Computed values

monoclinic TiCrCl6 (space group C2), nanosheet, number of layers: 1 by rev-vdW-DF2 -> maximum site-projected spin moment 2.987 Bohr magnetons
LuAlO3 (space group R3m), Sn substituting for Lu, 1 in 7 by PBE -> maximum site-projected spin moment 0.317 Bohr magnetons
orthorhombic HfV3O8 (space group Pmmm) by PBE+U -> maximum site-projected spin moment 1.064 Bohr magnetons
rhombohedral NiFeSb (space group R3m) by PBEsol -> maximum site-projected spin moment 2.917 Bohr magnetons
orthorhombic TiRuO4 (space group Cmmm), (1 0 0) surface, 6.5 Å slab by r2SCAN+D3(BJ) -> maximum site-projected spin moment 0.979 Bohr magnetons
TiNbO4 (space group I-4m2) by PBEsol -> maximum site-projected spin moment 0.443 Bohr magnetons
cadmium chromium sulfide thiospinel by r2SCAN -> maximum site-projected spin moment 3.073 Bohr magnetons; vs experiment: ordered moment 3 μB (normal cubic spinel, single crystal, for Cr, 2 K, SQUID magnetometry)
GdCl3 (space group P63/m), (0001) surface, 8.1 Å film by PBE -> maximum site-projected spin moment 6.774 Bohr magnetons
rhombohedral chromium trifluoride (space group R-3c) by WC -> maximum site-projected spin moment 2.717 Bohr magnetons; vs experiment: ordered moment 3 μB (for Cr, 4.2 K)
alpha-magnesium sulphate, neutral Mg-on-S antisite defect, 36 atoms/cell by r2SCAN (remark: doubtful: two programs disagree under PBEsol) -> maximum site-projected spin moment 0.745 Bohr magnetons
rhombohedral Al2InGaO6 (space group R3), Mo on the Al site (site 2 of 2), 1 in every 8 substituted by r2SCAN (remark: doubtful) -> maximum site-projected spin moment 1.654 Bohr magnetons
trigonal ReW3S6Se2 (space group P3m1) by PBE -> maximum site-projected spin moment 0.000 Bohr magnetons, degree of spin polarisation around EF 20.37 %
chalcopyrite MgSiAs2 (space group I-42d), neutral Mg-on-Si antisite, 32-atom cell by SCAN -> maximum site-projected spin moment 0.138 Bohr magnetons
triclinic CuIn2Al3O8 (space group P1) by RPBE -> maximum site-projected spin moment 0.000 Bohr magnetons
hexagonal Na2ThF6 (space group P-62m), neutral Th-on-Na antisite defect, 27 atoms/cell by r2SCAN (remark: doubtful) -> maximum site-projected spin moment 0.500 Bohr magnetons
Hf2IrAgSn2 (space group R3m), neutral Hf interstitial, 24-atom cell by SCAN -> maximum site-projected spin moment 0.704 Bohr magnetons
K2ReICl5 (space group I4mm) by RPBE -> maximum site-projected spin moment 2.235 Bohr magnetons
tetragonal Hf2GeSiO8 (space group I-4), Nb on the Hf site (site 1 of 2), 1 in every 4 substituted by PBEsol -> maximum site-projected spin moment 0.747 Bohr magnetons
trigonal ordered Ga0.5Al0.5P (space group P3m1), neutral Al-on-P antisite defect (site 4 of 6), 36 atoms/cell by PBE -> maximum site-projected spin moment 0.006 Bohr magnetons
Ba2AlTaO6 (space group Fm-3m), Zn substituting for Al, 1 in 4 by PBEsol -> maximum site-projected spin moment 0.121 Bohr magnetons
brucite-type H2FeO2, nanosheet, N = 2 layers by HSE03 -> maximum site-projected spin moment 3.688 Bohr magnetons
FeMnSSe (space group R3m), (11-20) surface, 3.5 Å film by r2SCAN -> maximum site-projected spin moment 3.575 Bohr magnetons
scacchite (manganese dichloride) (space group R-3m), nanosheet, number of layers: 1 by LDA (remark: not the ground state) -> maximum site-projected spin moment 4.325 Bohr magnetons
CdI2-type magnesium iodide, neutral vacant Mg site, 27 atoms/cell by LDA -> maximum site-projected spin moment 0.000 Bohr magnetons